rutile iron(II) fluoride (space group P4₂/mnm) (-1% uniaxial deformation along [100]) was studied in PET-OMat-S (machine-learned potential), where its average volume per atom equals 12.8 Å^3/atom. Measurements on unstrained FeF2 (P42/mnm) find a volume of 12.16 Å³/atom (diffraction). Within DFT (PBEsol), lanthanum lutetium oxide (space group P3m1) (under 8 GPa pressure) is found to have a calculated Eg^dir of 4.281 eV. In experiments on LaLuO3 (perovskite, Pnma) at ambient pressure, the optical gap is 5.6 eV. Within r2SCAN meta-GGA, SnSiGe₂ (space group Pmm2) ((010) plane strained biaxially by -2%) is found to have an average volume per atom of 24.2 Å^3/atom. Within SevenNet-0 (machine-learned potential), Al₃PAsSb (space group Imm2) is found to have a Voigt–Reuss–Hill shear modulus of 26.80 GPa and a VRH Young's modulus of 70.92 GPa. YLuAl2O6 (space group P-3m1) was studied in HSE06@PBE, where its calculated Eg^dir equals 5.939 eV. Within PBE+D3(BJ), SnCoH₃ (space group Cmcm) is found to have a ΔHf of 0.16 eV/atom. Within SCAN, Mg₂STe (space group P3m1) is found to have a calculated Eg^dir of 2.033 eV. SnGe₂O₆ (space group C2) ((010) plane strained biaxially by -2%) was studied in DFT (PBE), where its electron band mass equals 0.40 mₑ. In₂CuAgSe₂S₂ (space group P4̄) ((100) plane strained biaxially by +1.6%) was studied in DFT (PBE), where its average volume per atom equals 25.4 Å^3/atom. Within DFT (PBE), ZrVN2 (space group P-6m2) (at 7.5 GPa) is found to have an average DOS within approximately ±0.2 eV of the Fermi level of 0.481 states/eV per atom and a mean carrier speed at the Fermi energy of 3.083 10⁵ m/s. TiNbMo4 (space group P2/m) was studied in DFT (PBE), where its ΔHf equals -0.10 eV/atom. Within SevenNet-l3i5 (machine-learned potential), MoW (space group R3̄m) (under 9 GPa pressure) (remark: doubtful: it relaxed to a cell whose proportions differ from the given one's by over 8%) is found to have an average volume per atom of 15.8 Å^3/atom. Within PET-OMAD-S (machine-learned potential), Cu₃Ni₂ (space group C2/m) (-4.5% equibiaxial strain in (001), other strain components zero) is found to have a strain energy of 65.72 meV atom⁻¹ and a mean biaxial stress (tension positive) of -24.34 GPa. CaI2 (space group Pnnm) was studied in PBEsol0, where its calculated electronic band gap equals 5.19 eV. Experiment gives CaI2 (P-3m1) a band gap of 6.0 eV. Pt₃Co₃Fe₂ (space group P4mm) (+1% uniaxial deformation along [100]) was studied in PW91, where its average DOS within approximately ±0.2 eV of the Fermi level equals 0.825 states/eV per atom, its near-EF spin polarization equals -35.77 % and its largest local magnetic moment (spin contribution) equals 2.917 μB. Within DFT (PBE), CuZn2InSe4 (space group I-42m) (at 0.5 GPa) is found to have a volume strain εV of -0.888 %. Within DFT-LDA, CdSiN₂ (space group P6̄m2) is found to have an average DOS within approximately ±0.2 eV of the Fermi level of 0.387 states/eV per atom and a mean carrier speed at the Fermi energy of 4.456 10⁵ m/s. Within DFT-LDA, a two-dimensional (2D) nanosheet of ZrVSe₄ (biaxial strain ε∥ = +3.6%) is found to have a magnetic moment per atom of 0.18 μ_B/atom. Within MACE-MPA-0 (machine-learned potential), Sn₂Cu₃Ni₂Co (space group Pm) is found to have an average volume per atom of 13.5 Å^3/atom. Within LDA (VWN), AgCo (space group P4/mmm) is found to have an average DOS within approximately ±0.2 eV of the Fermi level of 1.290 states/eV per atom, a near-EF spin polarization of -75.46 % and a largest local magnetic moment (spin contribution) of 1.712 μB. Within optB88-vdW, FeMnCs₂S₄ (space group Imm2) ((001) plane strained biaxially by -3%) (remark: not the ground state) is found to have a largest local magnetic moment (spin contribution) of 2.206 μB. Within PET-OMat-S (machine-learned potential), RuWO₄ (space group P4̄2₁m) is found to have a Voigt–Reuss–Hill shear modulus of 101.8 GPa, a VRH Young's modulus of 266.9 GPa, a C11 of 325.2 GPa, a C12 of 225.8 GPa, a C13 of 167.3 GPa and a C33 of 342.5 GPa. Within DFT-LDA, In2PSb (space group P-4m2) is found to have a bulk elastic modulus of 56 GPa. Within LAK, Pb2BiTaO6 (space group I4/m) (remark: doubtful: it includes the strain energy of another functional's geometry) is found to have a ΔHf of -1.99 eV/atom. Cd4TeSeS2 (space group Cm) was studied in DFT (PBEsol), where its electron band mass equals 0.07 mₑ. Within rVV10, Hf2CS2 (space group I4/mmm) is found to have an average DOS within approximately ±0.2 eV of the Fermi level of 0.117 states/eV per atom. vanadium monoselenide (space group Cmcm) was studied in RPBE, where its largest local magnetic moment (spin contribution) equals 2.655 μB. Within PET-OMat-S (machine-learned potential), Ni₃PdCo₂Ru₂ (space group Pmm2) is found to have an average volume per atom of 12.3 Å^3/atom. SnGeO₂ (space group Pmn2₁) was studied in rev-vdW-DF2 (remark: doubtful), where its electron band mass equals 0.51 mₑ. Co5Cu (space group P-62m) (+3.6% uniaxial strain along [1-100]) was studied in r2SCAN meta-GGA, where its average DOS within approximately ±0.2 eV of the Fermi level equals 0.642 states/eV per atom, its near-EF spin polarization equals -58.37 % and its largest local magnetic moment (spin contribution) equals 1.824 μB. Within CHGNet 0.3.0 (machine-learned potential), Si₃Ge₂Sn (space group P3m1) (-0.5% uniaxial deformation along [0001]) is found to have an average volume per atom of 23.7 Å^3/atom. Within DFT-LDA, Si₃C₂Ge (space group P3m1) (under 8 GPa pressure) is found to have an average volume per atom of 12.5 Å^3/atom.